Formula  Symmetry  Theory  Remark  Result  experiment
BaAl2Te4  #66  r²SCAN+rVV10  -  density ρ 4.72 g/cm³; E_compound − E_competing phases -68 meV/atom; E_coh 3.88 eV atom⁻¹  -
HgBr2  #62  DD-r²SCANH with spin-orbit coupling  -  calculated bandgap energy 4.12 eV  HgBr2 (Cmc21): band gap = 3.6 eV (diffuse reflectance)
BaRhAs  #194  DFT-r2SCAN  -  net spin moment 0.00 μB/atom  -
half-Heusler TiPtGe  #216  PBE0  -  V/N 17.4 Å³/atom  -
CsTc3Te6  #2  r²SCAN+rVV10  -  calculated direct band gap 0.50 eV  -
Cs2AuVS4  #70  DFT-HSE06  -  calculated bandgap energy 2.21 eV  -
Y2Te3  #12  r²SCAN+rVV10  -  density ρ 5.33 g/cm³; E_compound − E_competing phases 64 meV/atom; E_coh 4.86 eV atom⁻¹  -
ScIr3B2  #191  DFT-r2SCAN  the magnetic order is undecided  net spin moment 0.00 μB/atom  -